LAK predicts that Ta4WMoCu2 (Amm2) has an electronic density of states near the Fermi level (within about 0.2 eV) of 0.716 states/eV per atom.
Experiment gives TaSi2 (P6222) a formation enthalpy of -116.8 kJ/mol. r2SCAN+SOC predicts that tetragonal tantalum disilicide (TaSi$_{2}$) (P4/nmm) has a ΔE$_{f}$ of -0.34 eV atom⁻¹.
HSE03 predicts that rhombohedral Ag$_{5}$Pd (R32) (same cell size and shape as Ag$_{5}$In) has an electronic density of states near the Fermi level (within about 0.2 eV) of 0.246 states/eV per atom.
r2SCANh gives monoclinic CaMg$_{3}$H$_{4}$N$_{4}$ (P2) a theoretical minimum vertical band gap of 3.520 eV.
B3PW91 predicts that orthorhombic Mg$_{2}$VAs$_{3}$ (Cmc2$_{1}$) has a theoretical band-gap energy of 0.99 eV.
As measured, unstrained SiC (6-layer polytype, P63mc) has a volume of 10.36 Å³/atom (diffraction). r2SCAN+D4 predicts that 6H-silicon carbide (+1% (10-10) biaxial strain) has a V/N of 10.4 A^3/atom.
PBEsol predicts that tetragonal TlGe$_{2}$Sb (I-42d) has a lowest q = 0 optical phonon frequency ν$_{opt}$ (minus sign if imaginary) of 24.58 1/cm.
HSE06+D3(BJ) gives monoclinic thionyl dichloride (SOCl$_{2}$) (P2$_{1}$/m) (pressurized to 1 GPa) a theoretical minimum vertical band gap of 4.884 eV.
PBEsol predicts that tetragonal RhCuAl$_{6}$ (P4/mmm) has a B$_{0}$ of 123 GPa.
PBEsol+DMFT predicts that cubic ZnRh$_{2}$In (Fm-3m) has a largest persistent d-electron local moment in the paramagnet of 0.047 μ_B, a maximum equal-time d-shell moment of 1.114 μ_B and a quasiparticle mass enhancement of 1.145.
r2SCAN predicts that cubic manganese hexafluorozirconate (+1% (001) biaxial strain) (remark: without LO-TO splitting) has a top zone-centre optical mode of 628 1/cm.
PBEsol predicts that D022 VNi$_{3}$ (+1.5% (001) biaxial strain) has an electronic density of states near the Fermi level (within about 0.2 eV) of 0.663 states/eV per atom, a mean Fermi speed of 2.696 10⁵ m/s, an energy difference ΔE with respect to the unstrained lattice of 4.951 meV/atom and a mean in-plane stress σ$_{∥}$ (positive = tensile) of 4.791 GPa.
SOGGA predicts that rhombohedral MgLa$_{2}$TiO$_{6}$ (R-3) has a ΔE$_{f}$ of -3.32 eV atom⁻¹.
vdW-DF-cx gives Mg2AuAl3 (R-3m) a ΔE$_{f}$ of -0.19 eV atom⁻¹.
HSE06 predicts that orthorhombic Ca$_{3}$PdAs$_{4}$ (Immm) (remark: doubtful) has an electronic density of states near the Fermi level (within about 0.2 eV) of 0.139 states/eV per atom.
In experiments on TiAg (P4/mmm), the volume is 17.17 Å³/atom (diffraction). r2SCAN+D3(BJ)-ATM gives tetragonal TiAg (P4/mmm) a V/N of 16.6 A^3/atom.
HSE06+D3(BJ) predicts that trigonal In$_{2}$Bi$_{2}$Se$_{5}$ (P-3m1) (-4.5% (0001) biaxial strain) has an energy difference ΔE with respect to the unstrained lattice of 28.78 meV/atom and a mean in-plane stress σ$_{∥}$ (positive = tensile) of -3.939 GPa.
DD-RSH-CAM gives rhombohedral BaGa$_{2}$As$_{2}$O$_{7}$ (R32) a theoretical minimum vertical band gap of 7.340 eV.
HSE06+D3 predicts that monoclinic AuPS$_{2}$ (Pm) (biaxially strained by +2% in the (100) plane, cell otherwise fixed) has a mean NN distance of 2.113 Å, a minimum distance from P to its nearest neighbors of 1.997 Å and a maximum distance from P to its first-shell neighbors of 2.290 Å.
WC predicts that tetragonal Ti$_{2}$FeCoAl$_{8}$ (I4/mmm) has a magnetization M of 0.07 μ_B/atom.
HSE06 predicts that tetragonal MgPbHg$_{2}$S$_{4}$ (I-42m) has a mass density of 5.817 g/cm³, a mean NN distance of 2.533 Å, a unit cell dimension a of 6.107 Å, a c-axis length of 11.65 Å and an avg. NN distance at the Pb site (4 neighbors) of 2.830 Å.
BLYP gives monoclinic Ag$_{2}$CdGeSe$_{2}$Te$_{2}$ (C2) (+1% axial strain in the [010] direction) a V/N of 32.5 A^3/atom.
PET-OMAD-S (machine-learned potential) gives hexagonal ZrAuGa (P-6m2) a V/N of 18.0 A^3/atom.
PET-OMAD-S (machine-learned potential) predicts that orthorhombic ScTiRh$_{4}$Ge$_{4}$ (Cmmm) has a V/N of 15.9 A^3/atom.